First-principles data

Calculations on Ir2MgSi2 in I4/mmm, no. 139 with r2SCAN yield a cell volume per atom of 16 A^3/atom. Calculations on Pa2La2Se7 in Imm2, no. 44 with r2SCAN+rVV10 yield a cell volume per atom of 26 A^3/atom. With r2SCAN+U+rVV10, we obtain for Fe3Sb2O4Br4 in Cmce, no. 64 a cell volume per atom of 22 A^3/atom. In the lab, it shows a volume of 21.85 Å³/atom (293 K, diffraction). Calculations on Rb2Rh(NO3)5·H2O in P-1, no. 2 with r2SCAN yield a cell volume per atom of 13 A^3/atom. With r2SCAN+rVV10, we obtain for C28H26CuN4O6 in P-1, no. 2 a cell volume per atom of 9 A^3/atom. Calculations on Ce5NaS8 in I-4, no. 82 with r2SCAN yield a cell volume per atom of 23 A^3/atom. Calculations on Ag2BaSi2 in I4/mmm, no. 139 with r2SCAN yield a cell volume per atom of 22 A^3/atom. Calculations on In2Ti6S in P-62m, no. 189 with r2SCAN yield a cell volume per atom of 17 A^3/atom. With r2SCAN, we obtain for Y2NiAu in Amm2 a cell volume per atom of 22 A^3/atom. Calculations on PtFeSb4 in P2/m, no. 10 with r2SCAN yield a cell volume per atom of 22 A^3/atom. With r2SCAN+rVV10, we obtain for HgSrSiS4 in Ama2, no. 40 a cell volume per atom of 24 A^3/atom. Calculations on Pd2NdSi2 in I4/mmm, no. 139 with r2SCAN yield a cell volume per atom of 18 A^3/atom. Calculations on La4GaSe2S in P2/m with r2SCAN+rVV10 yield a cell volume per atom of 28 A^3/atom. Calculations on U2Pa2Se7 in Imm2, no. 44 with r2SCAN yield a cell volume per atom of 25 A^3/atom. With r2SCAN+rVV10, we obtain for NaKFrSb in P-3m1, no. 164 a cell volume per atom of 42 A^3/atom. With r2SCAN+rVV10, we obtain for SnSb3Se6 in P21/m, no. 11 a cell volume per atom of 28 A^3/atom. With r2SCAN, we obtain for Na4Al3Si3O12(BH4) in P-43n a cell volume per atom of 13 A^3/atom. With r2SCAN+rVV10, we obtain for C28H26Cl6N4Pt in P-1 a cell volume per atom of 11 A^3/atom. With r2SCAN+rVV10, we obtain for CaLiCsCl4 in P21/m, no. 11 a cell volume per atom of 27 A^3/atom. With r2SCAN+rVV10, we obtain for C12H16Cl5N2Sb in P-1, no. 2 a cell volume per atom of 12 A^3/atom. With r2SCAN, we obtain for AuMgSr in P-62m, no. 189 a cell volume per atom of 26 A^3/atom. With r2SCAN, we obtain for PdSr2Ba in Pnna, no. 52 a cell volume per atom of 47 A^3/atom. Calculations on C14H12CdO7 in Ima2 with r2SCAN+rVV10 yield a cell volume per atom of 10 A^3/atom. With r2SCAN+rVV10, we obtain for Y3Sr2Te6 in C2/m, no. 12 a cell volume per atom of 35 A^3/atom. With r2SCAN, we obtain for GaZnLi3 in P21/m, no. 11 a cell volume per atom of 15 A^3/atom. With r2SCAN, we obtain for Mo5W in C2/m, no. 12 a cell volume per atom of 16 A^3/atom. Calculations on Ba3Zn2Ga4 in C2/m with r2SCAN yield a cell volume per atom of 28 A^3/atom. With r2SCAN+rVV10, we obtain for Bi3Ba in Cmcm, no. 63 a cell volume per atom of 36 A^3/atom. With r2SCAN, we obtain for Sc2CO in Pmmn, no. 59 a cell volume per atom of 12 A^3/atom. With r2SCAN, we obtain for CrEuH5 in Pnma, no. 62 a cell volume per atom of 9 A^3/atom. With r2SCAN+rVV10, we obtain for Bi5Co2Hf4 in P2/m, no. 10 a cell volume per atom of 27 A^3/atom. With r2SCAN, we obtain for TiTa5Fe6 in Immm a cell volume per atom of 14 A^3/atom.